Benchmark for half-Heusler MnPdSb (F-43m)

Net moment. Calculations give 1.4 μB/atom with r2SCAN+rVV10, 1.351 μB/atom with optB86b-vdW, 1.35 μB/atom with PBEsol, 1.334 μB/atom with LDA, 1.353 μB/atom with WC, 1.367 μB/atom with revPBE, 1.348 μB/atom with WC+SOC, 1.403 μB/atom with r2SCAN and 1.361 μB/atom with PBE. Measurements give 1.32 μB/atom.

Lattice constant a. Calculations give 6.12 Å with PBEsol and 6.218 Å with PBE. Measurements give 6.231 Å (C1b, x-ray analysis), 6.26 Å (half-Heusler) and 6.246 Å (C1_b half-Heusler, 298 K).

Volume. Calculations give 20.13 Å³/atom with MACE-MPA-0 (machine-learned potential), 20.32 Å³/atom with SevenNet-l3i5 (machine-learned potential), 20.39 Å³/atom with CHGNet 0.3.0 (machine-learned potential), 19.92 Å³/atom with r2SCAN, 18.46 Å³/atom with LDA, 19.12 Å³/atom with PBEsol, 19.56 Å³/atom with optB86b-vdW, 19.66 Å³/atom with r2SCAN+rVV10, 19.27 Å³/atom with WC, 20.05 Å³/atom with PET-OMat-S (machine-learned potential) and 20.04 Å³/atom with PBE. Measurements give 20.16 Å³/atom (diffraction).